First-principles data

With GGA-PBEsol, we obtain for Li2MnCl4 (space group Fmmm) (biaxial ε_∥ = +1.5%, (001) plane) a largest spin moment on one atom of 4.544 μB.

With r2SCAN meta-GGA, we obtain for a sheet of WTe2 an electron affinity of 3.74 eV.

Calculations on InTe (space group P6_3/mmc) (biaxial ε_∥ = -3.6%, (0001) plane) with r2SCAN+D3(BJ) yield a volume of 34.2 Å³ per atom. As measured, unstrained InTe (Fm-3m) has a volume of 29.22 Å³/atom (diffraction).

Calculations on MnTl3Al2 (space group P321) with GGA-PBE yield a volume of 23.1 Å³ per atom.

With GGA-PBEsol, we obtain for CuWN2 (space group P6_3/mmc) a volume of 9.7 Å³ per atom.

With GGA-PBE, we obtain for InAl3O6 (space group Cm) a mean distance from the Al site to its first shell of neighbours of 1.880 Å.

With MACE-MPA-0 (machine-learned potential), we obtain for Pb2CuO3 (space group Immm) (remark: without LO-TO splitting) a highest zone-center phonon frequency of 462 cm⁻¹.

Calculations on InGaAlN3 (space group P3m1) with revPBE yield a calculated band gap of 0.69 eV.

Calculations on stannite-type Cu2CdSnTe4 (+2.4% equibiaxial strain in (001), other strain components zero) with GGA-PBEsol yield a calculated band gap of 0.00 eV.

With GGA-PBE, we obtain for Hf2ZrCN2 (space group C2) a shortest distance from Hf to its first shell of neighbours of 2.266 Å and a longest distance from Hf to its first shell of neighbours of 2.322 Å.

Calculations on rocksalt LaAs (space group Fm-3m) with HSEsol yield a calculated band gap of 0.00 eV.

With GGA-PBEsol, we obtain for CaSrTi2O6 (space group Fm-3m) a volume of 11.6 Å³ per atom.

With GGA-PBEsol, we obtain for GeSn2N4 (space group P21/m) (+2% uniaxial strain along [001], other dimensions held) a mean electron effective mass of 0.11 electron masses.

Calculations on TaNbGa6 (space group P4/mmm) with DFT-LDA (remark: doubtful: it includes the strain energy of another functional's geometry) yield a formation energy of -0.29 eV per atom.

Calculations on Ga8P3As3Sb2 (space group Pm) (shear strain of +5.4% between the [001] and [010] directions) with GGA-PBEsol yield an energy relative to the unstrained cell of 7.015 meV/atom and a shear stress of 1.793 GPa.

With r2SCAN meta-GGA, we obtain for Na2ReSe4 (space group P-62m) a density of states within about 0.4 eV of the Fermi level of 0.567 states/eV per atom.

Calculations on Sr2RuNbO6 (space group P4/mmm) with GGA-PBEsol yield a formation energy of -2.54 eV per atom.

With DFT-LDA, we obtain for anhydrite (CaSO4) (+1.6% [100] uniaxial strain) an energy relative to the unstrained cell of 1.340 meV/atom and a uniaxial stress, positive in tension of 2.058 GPa.

With GGA-PBEsol, we obtain for ScCu3In2O6 (space group C2/m) a volume of 13.4 Å³ per atom.

With rigid-ion Morse (force field), we obtain for MnTiO3-II (biaxial ε_∥ = -2.25%, (0001) plane) a volume of 10.5 Å³ per atom. In experiments on unstrained MnTiO3 (R-3), the volume is 10.89 Å³/atom (diffraction).

Calculations on GaAlN2 (space group P3m1) (-1.6% biaxial strain in the (11-20) plane) with GGA-PBE yield a volume of 11.0 Å³ per atom.

Calculations on Au2S (space group Pn-3m) (at 3 gigapascals) with AM05 yield a lowest optical phonon at the zone centre (negative if imaginary) of 13.26 cm⁻¹.

With r2SCAN+D3(BJ), we obtain for SnMoO5 (space group Amm2) (at 15 gigapascals) a volume of 12.9 Å³ per atom.

With GGA-PBE, we obtain for In3NAs2 (space group I-4m2) (remark: without LO-TO splitting) a highest zone-center phonon frequency of 367 cm⁻¹.